We ran r2SCAN+rVV10 on CeTeCl (No. 62) and found that its mean energy of the filled tellurium 5p states measured from the valence band edge is -1.79 eV, its Cl 3p PDOS per atom integrated over occupied states is 5.3 and its mean energy of the filled chlorine 3p states measured from the valence band edge is -4.68 eV.
When In2NiY5 (No. 55) is calculated with DFT-r2SCAN, the mean atoms-in-molecules (AIM) charge on Y is 1.37 e, the mean atoms-in-molecules (AIM) charge on Ni is -2.45 e and the mean atoms-in-molecules (AIM) charge on In is -2.21 e.
We ran DFT-r2SCAN on Pd9Fe2Ta (No. 123) and found that its Ta 5d partial density of states at the Fermi level per eV per Ta atom is 0.21, its Fe 3d partial density of states at the Fermi level per eV per Fe atom is 0.31 and its Pd 4d partial density of states at the Fermi level per eV per Pd atom is 0.19.
When Al11NaO17 (No. 160) is calculated with DFT-HSE06, the theoretical band gap is 6.37 eV. In the lab, Al11NaO17 (β-alumina, P63/mmc) shows a band gap of 6.0 eV.
We ran DFT-HSE06 on C11H9N3O2 (No. 4) and found that its theoretical band gap is 2.32 eV.
We ran DFT-r2SCAN on Ga4Au3Sr2Ge (No. 115) and found that its formation energy per atom is -0.59 eV atom⁻¹.
We ran r2SCAN+U+rVV10 on Zn-kapellasite (Cu3ZnO6H6Cl2) and found that its V/N is 10.7 Å3/atom. Experiment gives Cu3ZnO6H6Cl2 (R-3m) a volume of 10.51 Å³/atom (130 K, diffraction).
When C8H4Cl12CuN6 (P-1) is calculated with r2SCAN+rVV10 shifted to the HSE06 gap, the refractive index extrapolated to infinite wavelength is 1.74, the ε_inf is 3.03, the optical constant n at 589 nm is 1.77, the birefringence Δn at long wavelengths is 0.121, the optical birefringence at 589 nm is 0.134 and the Vd is 36.
When AuPt9Cr2 (No. 123) is calculated with DFT-r2SCAN, the zz component of the Cr electric-field-gradient tensor in its principal axis system is 0.62 ×10²¹ V/m², the EFG asymmetry parameter η at the Cr site is 0.00, the magnitude of CQ(Cr) is 2.24 MHz and the frequency of the uppermost Cr NQR line is 1.12 MHz.
We ran DFT-r2SCAN on BiLaBa2O6 (No. 14) and found that its mean atoms-in-molecules (AIM) charge on Ba is 1.59 e, its mean atoms-in-molecules (AIM) charge on La is 2.11 e, its mean atoms-in-molecules (AIM) charge on Bi is 2.57 e and its mean atoms-in-molecules (AIM) charge on O is -1.31 e.
When Zn6PdRh5 (No. 65) is calculated with DFT-r2SCAN, the interband imaginary permittivity ε″ at 3 eV is 11 and the interband imaginary permittivity ε″ at 5 eV is 4.7.
When Co2Sr2O5 (No. 1) is calculated with r2SCAN+U shifted to the HSE06 gap, the refractive index extrapolated to infinite wavelength is 2.31, the ε_inf is 5.33, the optical constant n at 589 nm is 2.88, the birefringence Δn at long wavelengths is 0.211, the optical birefringence at 589 nm is 0.746 and the threshold energy for direct absorption of 1 per micrometer is 2.11 eV.
We ran r2SCAN+SOC on MnLiCsCl4 (No. 11) and found that its magnetic anisotropy energy density is 0.042 MJ/m³ and its magneto-crystalline anisotropy energy E_MCA is 0.050 meV per magnetic atom.
When Ga2AgBaSi (No. 44) is calculated with DFT-r2SCAN, the DOS at EF is 0.29 per eV per atom.
When Pt3In2Si (Cmcm) is calculated with DFT-r2SCAN, the volume-normalized absorption cross section of a small nanosphere in water (400–700 nm) is 16 μm²/μm³ and the volume-normalized absorption cross section of a small nanosphere in water (700–1350 nm) is 6.6 μm²/μm³.
When AlSr2Ge3 (No. 69) is calculated with DFT-r2SCAN, the interband imaginary permittivity ε″ at 3 eV is 10 and the interband imaginary permittivity ε″ at 5 eV is 7.2.